First-principles data

## trigonal ScTiN in P3m1
DFT (PBEsol) results
heat of formation: -1.3 eV atom⁻¹

## hexagonal lead(II) telluride in P6$_{3}$/mmc
DFT (r2SCAN) results
remark: without LO-TO splitting
highest Γ-point phonon frequency: 108 cm-1
experiment: PbTe (rocksalt, Fm-3m): highest zone-centre phonon = 31.46 cm⁻¹ (296 K, inelastic neutron scattering)

## rhombohedral strontium selenide in R3m
DFT (r2SCAN) results
cell volume per atom: 31 Å^3/atom
experiment: SrSe (Fm-3m): volume = 30.23 Å³/atom (diffraction)

## YSc3C2 in R-3m
HSE12s results
cell volume per atom: 19 Å^3/atom

## MgIr2Sn2 in P-3m1
DFT (r2SCAN) results
mean density of states in a window of roughly ±0.2 eV centred on E$_{F}$: 0.376 states/eV per atom

## orthorhombic Ag$_{2}$Cu$_{2}$Al$_{7}$In in Fmm2
DFT (r2SCAN) results
mean density of states in a window of roughly ±0.4 eV centred on E$_{F}$: 0.260 states/eV per atom
highest Γ-point phonon frequency of the simulation cell: 312.0 cm-1
formation energy referenced to the P4/mmm phases of AgCuIn$_{4}$ and AgCuAl$_{4}$: 25.47 meV atom⁻¹

## MgK2SiTe4 in I-4, #82
DFT (r2SCAN) results
heat of formation: -0.8 eV atom⁻¹

## SrCaSi in P42/mmc
SevenNet-0 (machine-learned potential) results
lowest Γ-point phonon frequency excluding acoustic modes (imaginary reported as negative): 57.67 cm-1

## monoclinic Sc$_{4}$TiO$_{8}$ in C2/m, biaxially strained by +1.5% in the (010) plane
r2SCAN-L results
strain energy E$_{s}$: 3.702 meV atom⁻¹
mean in-plane stress σ$_{∥}$ (positive = tensile): 3.859 GPa

## rhombohedral Na$_{8}$SF$_{6}$ in R$\bar{3}$
PBEsol+D3(BJ) results
remark: doubtful: it includes the strain energy of another functional's geometry
heat of formation: -2.3 eV atom⁻¹

## monoclinic Ba$_{2}$CaPbTe$_{4}$ in P2/m
DFT (r2SCAN) results
remark: doubtful
harmonic mean of the directional hole effective masses: 0.635 mₑ

## tetragonal CaRh$_{2}$GaSi in I4mm
hybrid DFT (HSE06) results
heat of formation: -1.0 eV atom⁻¹